crystal; symmetry; system; theory; volume [Å³ per atom]; measured
Ti3Ru3BP2; P-62m; -; DFT-PBEsol; 12.7; -
In4GaAs3Sb2; R3m; at 3 GPa; r2SCAN+D3(BJ); 28.1; -
Sc-Ag-Sn compound Sc2AgSn; Fm-3m; -; TPSS; 21.0; -
Hg3SSe2; P3m1; -; DFT-PBEsol; 27.7; -
barium magnesium sulfide Ba2MgS3; Immm; -; MACE-MPA-0 (machine-learned potential); 28.4; -
Y-Ti-Al compound YTi2Al4; I4/mmm; -; DFT-PBEsol; 18.0; -
LiSbAs2; I-42d; -; DFT (r2SCAN); 26.4; -
La-Pd-In compound LaPd2In; R-3m; -; DFT (LDA); 21.0; LaPd2In (P63/mmc): volume = 21.84 Å³/atom (293 K, diffraction)
Pd-Ag compound Pd3Ag; R-3m; -; EAM (force field); 15.2; -
CsSbO2; C2/c; -; PET-OMat-S (machine-learned potential); 25.6; -
CrB-type ZrSi; -; -; DFT-PBEsol; 17.3; volume = 17.49 Å³/atom (diffraction)
Cs2Ag2Si3C; Pmm2; -; r2SCAN+D3(BJ); 42.8; -
Sr-Ni-Al compound Sr2NiAl; R3m; -; hybrid DFT (HSE06); 32.7; -
Mo2CSi; P63/mmc; -; DFT-PBEsol; 12.6; -
InGeGaTe3; I4mm; -; hybrid DFT (HSE06); 27.9; -
lanthanum palladium gallium nitride LaPdGaN; P4/nmm; -; HSE03; 17.6; -
Nb-Ni-Cu-In compound NbNiCuIn; F-43m; -; DFT-PBEsol; 14.6; -
trigonal BaSi2; P-3m1; under an applied pressure of 0.5 GPa; DFT (LDA); 23.7; BaSi2 (P-3m1) at ambient pressure: volume = 25.20 Å³/atom (diffraction)
Zr-Ni-Cu compound ZrNi2Cu3; P6/mmm; -; DFT (LDA); 12.5; -
Pt-Zn compound Pt3Zn; I4/mmm; -; HISS+SOC; 14.7; Pt3Zn (Pm-3m): volume = 14.75 Å³/atom (diffraction)
SnSi4Ge2C; Pm; -; r2SCAN+SOC; 19.5; -
scandium indium nitride ScInN2; R3m; (0001)-plane biaxial strain: -1%; DFT (r2SCAN); 14.9; -
MnAl2S2Se2; P1; -; SevenNet-l3i5 (machine-learned potential); 23.8; -
aluminum lead oxide AlPbO3; P-31m; -; DFT-PBEsol; 15.0; -
Pt3TeSe5; R3; -; HSE06+D3(BJ); 19.7; -
CSe2; Cmce; under an applied pressure of 1.5 GPa; r2SCAN+D3(BJ); 25.2; -
Pt-Pd-Ag-Ga compound PtPdAgGa; P4mm; -; DFT-PBEsol; 15.0; -
Ga2B3As3Sb2; Imm2; at 16 GPa; HSE12s; 16.5; -
KNO2; Cm; -; DFT (r2SCAN); 18.3; volume = 18.41 Å³/atom (diffraction)
BaSrCa2O2Te2; P3m1; -; CHGNet 0.3.0 (machine-learned potential); 30.0; -
mercury zinc sulfide Hg4ZnS5; I-4m2; under uniaxial strain of -0.5% in the [100] direction; PET-OMAD-S (machine-learned potential); 23.9; -
Ti-Au compound TiAu; P4/mmm; -; DFT (r2SCAN); 16.6; TiAu (Pm-3m): volume = 17.23 Å³/atom (diffraction)